Simulation summary

zinc-blende PdH / the RPA on formation and cohesion (on PBE's orbitals) / energy of formation from the elements within the RPA -0.01 eV atom⁻¹ / RPA atomization energy per atom 2.96 eV atom⁻¹ [experiment: PdH (Fm-3m): cohesive energy 3.29 eV per atom]
Tb<sub>4</sub>Ni<sub>5</sub>Ga<sub>3</sub> (space group Pm, No. 6) / PBE (remark: 4f moments left out) / net magnetic moment μ 0.00 μB per atom
Gd2AsCl2 (space group P-3m1) / r²SCAN+rVV10 / D<sub>calc</sub> 5.83 g/cm3 / energy relative to competing phases -30 meV atom⁻¹ / energy of cohesion 5.04 eV atom⁻¹ / N(E<sub>F</sub>) 0.30 per eV per atom
NbI<sub>2</sub>Br<sub>2</sub> (space group C2/m, No. 12) / r²SCAN / net magnetic moment μ 0.00 μB per atom
Ba2MgMoO6 (space group R-3m) / r²SCAN / calculated bandgap 2.65 eV [experiment: Ba2MgMoO6 (Fm-3m): band gap 2.7 eV (powder, diffuse reflectance)]
ScClF2 (space group P4/mmm, tetragonal) / r²SCAN / volume per atom 20.1 A^3/atom
K<sub>13</sub>Fe<sub>4</sub>O<sub>17</sub> (space group I4, No. 79) / r²SCAN+U / net magnetic moment μ 0.32 μB per atom
CsFeTe<sub>2</sub> (space group I-4m2, No. 119) / r²SCAN / max. atomic moment 3.45 μB / μ_0M_s 0.00 T
Fe<sub>2</sub>IrH (space group P-3m1, No. 164) / r²SCAN / net magnetic moment μ 0.00 μB per atom
HfCoH7 (space group F-43m) / r²SCAN / net magnetic moment μ 0.00 μB per atom
OsPS (space group P2<sub>1</sub>/c, No. 14) / HSE06 / calculated minimum direct energy gap 2.08 eV
TlSnSbSe<sub>3</sub> (space group P6<sub>3</sub>, No. 173) / r²SCAN+rVV10, from the elastic constants / polycrystalline longitudinal sound velocity 2.53 km s⁻¹ / polycrystalline transverse sound velocity 1.25 km s⁻¹ / Debye characteristic temperature from elastic data 133 K
BaLaFe<sub>7</sub>Co (space group P-3m1, No. 164) / r²SCAN / volume per atom 19.0 A^3/atom
Lu<sub>2</sub>CuO<sub>4</sub> (space group Cmce, No. 64) / r²SCAN / net magnetic moment μ 0.00 μB per atom
EuSO<sub>4</sub> (space group R3m, No. 160) / r²SCAN+rVV10 / volume per atom 13.2 A^3/atom
RbCuWS<sub>4</sub> (space group I-4, No. 82) / r²SCAN / net magnetic moment μ 0.00 μB per atom
Mn<sub>3</sub>PtB<sub>2</sub> (space group Amm2, No. 38) / r²SCAN / formation energy 0.02 eV atom⁻¹
Mn2SiSe4 (space group Pnma) / r²SCAN / D<sub>calc</sub> 4.69 g/cm3 / energy relative to competing phases 7 meV atom⁻¹ / energy of cohesion 3.79 eV atom⁻¹ [experiment: density 4.66 g/cm³ (orthorhombic, X-ray density)]
WIrGa (space group F-43m, No. 216) / PBE / D<sub>calc</sub> 14.10 g/cm3 / energy relative to competing phases 149 meV atom⁻¹ / energy of cohesion 6.30 eV atom⁻¹ / N(E<sub>F</sub>) 0.04 per eV per atom
Mg<sub>4</sub>H(BH<sub>4</sub>)<sub>7</sub> (space group Cm, No. 8) / r²SCAN / formation energy -0.25 eV atom⁻¹
Fe2P-type HfO<sub>2</sub> / PBE / volume per atom 10.0 A^3/atom [experiment: HfO2 (P21/c): volume 11.53 Å³/atom (diffraction)]
AgMn<sub>3</sub>CrSe<sub>5</sub> (space group R3m, No. 160) / r²SCAN / calculated bandgap 0.00 eV
B2 RbI / HSE06 / calculated minimum direct energy gap 4.62 eV / D<sub>calc</sub> 3.96 g/cm3 / energy relative to competing phases 47 meV atom⁻¹ [experiment: RbI (cubic, Fm-3m): density 3.55 g/cm³ (298 K); RbI (rocksalt, Fm-3m): band gap 6.1 eV]
Cs6PtSeI2 (space group P4mm) / r²SCAN+rVV10 / net magnetic moment μ 0.00 μB per atom